Calculated properties

NbYSe<sub>4</sub> [I4<sub>1</sub>/a] was studied in r²SCAN, where its electron effective mass m* equals 1.05 m_e.
tetragonal BaO<sub>2</sub> (under uniaxial strain of -3% in the [100] direction) was studied in GGA-PBEsol (remark: without LO-TO splitting), where its maximum zone-center phonon frequency (no LO-TO splitting) equals 918 cm-1. In experiments on unstrained BaO2 (I4/mmm), the highest zone-centre phonon is 843 cm⁻¹ (powder, Raman).
CuLaSr<sub>2</sub> [P4mm] (constrained to the Ca<sub>2</sub>LaCu lattice) was studied in r²SCAN, where its (ρλ)_ab equals 17.68 10⁻¹⁶ Ω m² and its out-of-plane (c-axis) ρλ product equals 21.38 10⁻¹⁶ Ω m².
TiSi<sub>3</sub>C<sub>4</sub> [R3m] was studied in DFT-LDA (remark: doubtful: it includes the strain energy of another functional's geometry), where its enthalpy of formation equals -0.2 eV/atom.